Computed values

hexagonal Mg3BN3 in P63/mmc, Nb replacing Mg (3-fold site), on 1 of 24 sublattice sites
functional: PBE0
remark: doubtful: the moment doesn't fit the electron count, so bands are partly filled on this k-mesh
calculated widest gap near the Fermi level: 1.421 eV
calculated gap between filled and empty levels: 0.000 eV
net spin moment of the cell: 2 μB
largest spin moment on one atom: 0.938 μB

InGa2AlO6 in R-3, neutral O interstitial, 40-atom cell
functional: TM
remark: doubtful: the cells may differ in a second way, such as a distortion that only some of them made, so their differences needn't come from the stated change
calculated widest gap near the Fermi level: 2.407 eV
calculated gap between filled and empty levels: 2.407 eV

orthorhombic Ti2LaKO6 in Imm2, Ca replacing La, on 1 of 4 sublattice sites
functional: r2SCAN+D3(BJ)
calculated widest gap near the Fermi level: 2.443 eV
calculated gap between filled and empty levels: 0.000 eV

cubic Li9NS3 in Pm-3m, Co replacing Li (8-fold site), on 1 of 36 sublattice sites
functional: DFT-HSE06
calculated widest gap near the Fermi level: 2.166 eV
calculated gap between filled and empty levels: 2.166 eV
net spin moment of the cell: 2 μB
largest spin moment on one atom: 1.892 μB

tetragonal ZnBeGe2N4 in I-4
functional: PBEsol+D3
calculated widest gap near the Fermi level: 2.474 eV
calculated gap between filled and empty levels: 2.474 eV

WMoS3Te in Pm, neutral Te-on-Mo antisite (next to 5 S and 1 Te), 24-atom cell
functional: rev-vdW-DF2
calculated widest gap near the Fermi level: 0.286 eV
calculated gap between filled and empty levels: 0.054 eV

ilmenite NiTiO3 in R-3, Bi substituting for Ti, 1 in 8
functional: MS1
remark: not the ground state
calculated widest gap near the Fermi level: 1.109 eV
calculated gap between filled and empty levels: 0.439 eV

cubic TiSrO3
functional: M05-2X
calculated widest gap near the Fermi level: 6.722 eV
calculated gap between filled and empty levels: 6.722 eV
experimental value: band gap = 3.3 eV (perovskite)

tetragonal CuKCs4O2Se in P4/mmm, neutral Cs-on-K antisite, simulation box of 36 atoms
functional: SOGGA11
calculated widest gap near the Fermi level: 0.993 eV
calculated gap between filled and empty levels: 0.993 eV

trigonal Ta2CaBa3O9 in P-3m1
functional: DFT-HSE06
calculated widest gap near the Fermi level: 4.888 eV
calculated gap between filled and empty levels: 4.888 eV

beta-Ga2Se3, Cl replacing Se (site 2 of 3), on 1 of 30 sublattice sites
functional: DFT-HSE06
calculated widest gap near the Fermi level: 1.946 eV
calculated gap between filled and empty levels: 0.000 eV
experimental value: undoped Ga2Se3 (β, Cc): band gap = 1.98 eV (300 K, electrical)

CsSiP2O7F in P21, Ge substituting for P (site 2 of 2), 1 in 8
functional: DD-RSH-CAM
remark: doubtful
calculated widest gap near the Fermi level: 6.552 eV